Computed values

rhombohedral ordered Ga$_{0.2}$Al$_{0.8}$P in R3m by PET-OMat-S (machine-learned potential) -> arithmetic mean of the Voigt and Reuss shear moduli 48.03 GPa, Hill-averaged Young's modulus 120.2 GPa, elastic stiffness constant C$_{11}$ 152.8 GPa, elastic stiffness constant C$_{12}$ 49.18 GPa, elastic stiffness constant C$_{13}$ 39.43 GPa, elastic stiffness constant C$_{33}$ 162.8 GPa
orthorhombic intermetallic SrIrCd$_4$ in Pmma by PET-MAD-S 1.6 (machine-learned potential) -> K$_0$ 51 GPa
MoS$_3$Se$_3$W$_2$, free-standing 2D crystal, +1% equibiaxial in-plane strain by Stillinger-Weber (force field) -> E$_{strained}$ − E$_{unstrained}$ 2.608 meV atom⁻¹, mean normal membrane stress (tension positive) 1.375 N/m
cubic NiSe (nickel selenide) in Fm$\bar{3}$m, +1.5% (001) biaxial strain, out-of-plane dimension fixed by DFT (PBEsol) -> calculated bandgap energy 0.00 eV
TiNbSi2 in Cmmm, +1.2% biaxial strain in the (001) plane by LAK -> average volume per atom 15.8 A^3/atom
rhombohedral ordered GaP$_{0.2}$As$_{0.2}$Sb$_{0.6}$ in R3m by r2SCAN meta-GGA -> calculated bandgap energy 0.00 eV
rhombohedral intermetallic CoFe in R$\bar{3}$m, [0001] axis strained uniaxially by +1.5% by DFT (PBE) -> net magnetization 2.05 μB/atom; vs measured: unstrained CoFe (CuZn type, Pm-3m): saturation moment per atom = 2.35 μB (0 K, ordered state)
cubic Au (gold) in Im$\bar{3}$m by EAM (force field) -> average volume per atom 17.3 A^3/atom; vs measured: Au (Fm-3m): volume = 16.88 Å³/atom (293 K, diffraction)
CuPt-ordered In$_{0.5}$Ga$_{0.5}$As by DFT (PBEsol) -> average volume per atom 25.5 A^3/atom
monoclinic ordered Sn$_{0.25}$Ge$_{0.75}$C in C2/m by GFN1-xTB (tight binding) -> average volume per atom 13.3 A^3/atom
rhombohedral AsIMg$_2$ in R3m, +3% equibiaxial strain in (0001) by DFT (PBEsol) -> relative change in the (0001) interplanar spacing -2.058 %
t-zirconia, [001] axis strained uniaxially by +1.5% by DFT (PBEsol) -> strain averaged over the two transverse directions -0.160 %
trigonal C$_2$NTa$_6$ in P312, -0.75% equibiaxial strain in (0001) by r2SCAN meta-GGA -> DOS within ~0.2 eV of E$_F$ 0.289 states/eV per atom
hexagonal cadmium carbide (CdC$_6$) in P6/mmm, under an applied pressure of 1.5 GPa by DFT (PBE) (remark: doubtful: the k-mesh, or the interpolation on it, may be too coarse) -> calculated bandgap energy 0.00 eV
trigonal scandium aluminum nitride (ScAl$_2$N$_3$) in P3m1, +1% equibiaxial strain in (0001) by DFT (PBEsol) -> relative change in the (0001) interplanar spacing -0.496 %
cubic ordered HgTe$_{0.25}$Se$_{0.75}$ in P$\bar{4}$3m, +1% equibiaxial strain in (001) by DFT (PBE) -> E$_{strained}$ − E$_{unstrained}$ 0.603 meV atom⁻¹, average in-plane stress (σ$_{xx}$ + σ$_{yy}$)/2 (tensile > 0) 0.316 GPa
WZ indium phosphide, [1$\bar{1}$00] axis strained by +1.6%, remaining dimensions unchanged by DFT (PBE) -> frequency of the lowest Γ-point optical mode (negative values denote imaginary frequencies) 47.26 cm^-1
RuNi3Si8 in Cmmm by PET-OMat-S (machine-learned potential) -> average volume per atom 13.8 A^3/atom
wurtzite magnesium selenide in P6$_3$mc by DFT (PBE) -> K$_0$ 45 GPa; vs measured: MgSe (Fm-3m): bulk modulus = 62.8 GPa (powder, energy-dispersive X-ray diffraction under pressure)
Sn3As4 in I-43d by rev-vdW-DF2 -> enthalpy of formation 0.13 eV atom⁻¹
PbFe2HfO6 in R3 by mBJ -> largest on-site spin moment 4.044 μ_B
rhombohedral AsGa$_4$NP$_2$ in R3m by DFT (PBEsol) -> theoretical density 4.829 g cm⁻³, average nearest-neighbor distance 2.218 angstrom, length of lattice vector a 3.734 angstrom, unit-cell edge length c 36.71 angstrom, average first-shell bond length around the Ga site 2.287 angstrom
Pd4SiGe3 in R3 by r2SCAN+rVV10 (remark: doubtful: it includes the strain energy of another functional's geometry) -> enthalpy of formation -0.28 eV atom⁻¹
Ba3Au2 in R-3, -1% biaxial strain in the (0001) plane by PBE+D3 -> DOS within ~0.4 eV of E$_F$ 0.798 states/eV per atom